{"formula": "ScGaAl2O6", "sg": "R3", "xc": "MACE-MPA-0 (machine-learned potential)", "remark": "without LO-TO splitting", "highest-frequency Γ mode without LO–TO splitting [1/cm]": 687}
{"formula": "Sc2PbSe4", "sg": "Pnma", "case": "using the Sc2PbS4 cell parameters", "xc": "r2SCANh", "calculated minimum direct band gap [eV]": 2.076}
{"formula": "wurtzite GaP", "sg": "P63mc", "case": "-1.6% uniaxial strain along [0001]", "experimental value": "unstrained GaP (F-43m): volume 20.24 Å³/atom (diffraction)", "xc": "PBEsol", "cell volume per atom [Å^3/atom]": 19.9}
{"formula": "BiNiO3", "sg": "R3c", "case": "-0.5% biaxial strain in the (0001) plane", "xc": "PBEsol", "cell volume per atom [Å^3/atom]": 11.1}
{"formula": "ordered PbS0.5Se0.5", "sg": "R-3m", "case": "-0.5% [1-100] uniaxial strain", "xc": "PBE", "remark": "without LO-TO splitting", "highest-frequency Γ mode without LO–TO splitting [1/cm]": 182}
{"formula": "HfTa2NbC4", "sg": "R3m", "xc": "LAK", "cell volume per atom [Å^3/atom]": 11.7}
{"formula": "Pd5NiGe3", "sg": "Amm2", "xc": "SevenNet-l3i5 (machine-learned potential)", "lowest zone-center optical phonon frequency (negative if imaginary) [1/cm]": 33.22}
{"formula": "CaSO4", "sg": "F-43m", "case": "under 3 GPa pressure", "experimental value": "CaSO4 (Cmcm) at ambient pressure: volume 12.76 Å³/atom (diffraction)", "xc": "PBEsol+D3", "cell volume per atom [Å^3/atom]": 23.9}
{"formula": "HfVSe4", "sg": "Pc", "case": "-0.75% biaxial strain in the (001) plane", "xc": "PBEsol", "cell volume per atom [Å^3/atom]": 21.3}
{"formula": "RuCuGa2", "sg": "P4/mmm", "case": "at 6 GPa", "xc": "PET-OMat-S (machine-learned potential)", "cell volume per atom [Å^3/atom]": 13.3}
{"formula": "InGaAlN3", "sg": "Cm", "case": "(010) biaxial strain, ε = +1.2%", "xc": "revPBE", "directionally averaged hole effective mass (harmonic mean) [mₑ]": 0.446}
{"formula": "Al3PAs2", "sg": "P3m1", "xc": "GFN1-xTB (tight binding)", "elastic tensor component C44 [GPa]": 26.37, "νH": 0.303, "calculated Vickers hardness (empirical relation) [GPa]": 4.687, "speed of sound (longitudinal, polycrystalline) [km/s]": 5.708, "speed of sound (shear waves, polycrystal) [km/s]": 3.036, "Debye temperature from elastic constants [K]": 363.2}
{"formula": "Ru3Rh2", "sg": "C2/m", "xc": "PBE", "shortest Ru–neighbor distance in the first coordination shell [Å]": 2.597, "distance from Ru to its farthest first-shell neighbor [Å]": 2.762}
{"formula": "InGa3Tl2P6", "sg": "P-4m2", "xc": "PBEsol", "heat of formation [eV per atom]": -0.13}
{"formula": "AlPb2NbO6", "sg": "Pmm2", "case": "using the ScPb2NbO6 cell parameters", "xc": "PBE", "remark": "doubtful", "CBM effective mass [mₑ]": 1.32}
{"formula": "Hf2N2O", "sg": "C2/c", "case": "-3% (001) biaxial strain, out-of-plane dimension fixed", "xc": "PBEsol", "CBM effective mass [mₑ]": 0.61}
{"formula": "Be2NiZnAl2", "sg": "Pm", "case": "under 12 GPa pressure", "xc": "PBE", "DOS within ~0.4 eV of EF [states/eV per atom]": 0.304}
{"formula": "CdPbTe2", "sg": "P3m1", "xc": "PBEsol", "cell volume per atom [Å^3/atom]": 39.5}
{"formula": "MgYAuPb", "sg": "F-43m", "case": "(001) biaxial strain, ε = +2%", "xc": "AM05", "remark": "doubtful", "elastic strain energy [meV/atom]": 3.007}
{"formula": "tetragonal rutile SnO2", "case": "+2.4% (110) biaxial strain, out-of-plane dimension fixed", "xc": "rigid-ion Morse (force field)", "lowest zone-center optical phonon frequency (negative if imaginary) [1/cm]": 163.6}
{"formula": "YInN2", "sg": "P3m1", "xc": "PET-OMAD-S (machine-learned potential)", "cell volume per atom [Å^3/atom]": 16.6}
{"formula": "ordered In0.75Ga0.25Se", "sg": "P3m1", "xc": "r2SCAN+D3(BJ)", "CBM effective mass [mₑ]": 0.11}
{"formula": "SiC", "sg": "P-6m2", "xc": "PBEsol", "DOS within ~0.2 eV of EF [states/eV per atom]": 0.283, "⟨vF⟩ [10⁵ m/s]": 10.85, "total-energy difference E − E_P3m1 [meV/atom]": 1233}
{"formula": "In4Al2P3As3", "sg": "Pmm2", "case": "(001) biaxial strain, ε = -3%", "xc": "PBEsol", "elastic strain energy [meV/atom]": 13.72, "direction-averaged in-plane stress σip (positive for tension) [GPa]": -3.019}
{"formula": "cubic perovskite KTaO3", "case": "(001) biaxial strain, ε = -2%", "xc": "PET-OMat-S (machine-learned potential)", "lowest zone-center optical phonon frequency (negative if imaginary) [1/cm]": -141.9}
{"formula": "Hg4SSeTe2", "sg": "P3m1", "case": "+2.4% [0001] uniaxial strain", "xc": "PBE", "cell volume per atom [Å^3/atom]": 33.2}
{"formula": "Cu3Zn3OS5", "sg": "P3m1", "case": "at 1 GPa", "xc": "PBE+D3(BJ)", "cell volume per atom [Å^3/atom]": 17.0}
{"formula": "Zn4SnSiO8", "sg": "I-4", "case": "(110) biaxial strain, ε = -1.5%", "xc": "HSE06@PBE", "calculated minimum direct band gap [eV]": 3.645}
{"formula": "BaSnCl4", "sg": "R-3m", "xc": "GW (G0W0 from PBE)", "calculated band-gap energy [eV]": 5.30}
{"formula": "Ti2NbCAs2", "sg": "P3m1", "xc": "revTPSS", "DOS within ~0.2 eV of EF [states/eV per atom]": 0.643}
{"formula": "Cd3Sc2SiO8", "sg": "Cm", "case": "on the lattice of Cd3Ga2SiO8", "xc": "r2SCAN", "calculated band-gap energy [eV]": 1.71}
{"formula": "Nb2Cd3Sb4", "sg": "P-43m", "xc": "r2SCAN", "ρ [g/cm³]": 6.378, "average distance from each atom to its closest neighbor [Å]": 2.748, "a [Å]": 6.407, "average distance from the Sb site to its 5 nearest neighbors [Å]": 2.791}